According to DFT (PBEsol), NaIn2I3 (Immm) (-4.5% biaxial strain in the (010) plane) (remark: without LO-TO splitting) has a highest zone-center phonon frequency of 176 cm-1. According to DFT (PBEsol), Ba3As2P4N8O6 (P-1) has a transverse speed of sound in a polycrystal of 3.126 km/s and an elastic Debye temperature of 433.9 K. According to r2SCAN meta-GGA, LiLaCoCu (C2) has a volume of 18.9 Å³/atom. At the MACE-MPA-0 (machine-learned potential) level, TiNi2Pb (Fm-3m) (on the lattice of TiNi2Sn) shows a lowest optical phonon at the zone centre (negative if imaginary) of 116.9 cm⁻¹. At the HSE06 hybrid DFT level, Te (P3_121) (-1% uniaxial strain along [0001]) (remark: without LO-TO splitting) shows a highest zone-center phonon frequency of 159 cm-1. As measured, unstrained Te (P3221) has a highest zone-centre phonon of 141 cm⁻¹ (Raman at room temperature). At the vdW-DF2 level, Pb2AlTaO6 (Fm-3m) shows a Poisson's ratio (Hill average) of 0.283, a longitudinal speed of sound in a polycrystal of 5.408 km/s, a transverse speed of sound in a polycrystal of 2.976 km/s and an elastic Debye temperature of 419.9 K. At the AM05 level, LiO (P4_2/mnm) (-0.8% uniaxial strain along [100]) shows a volume of 10.0 Å³/atom. As measured, unstrained LiO (P63/mmc) has a volume of 8.47 Å³/atom (diffraction). At the LDA (VWN) level, ScTiB4 (P6/mmm) shows a density of states within about 0.2 eV of the Fermi level of 0.260 states/eV per atom.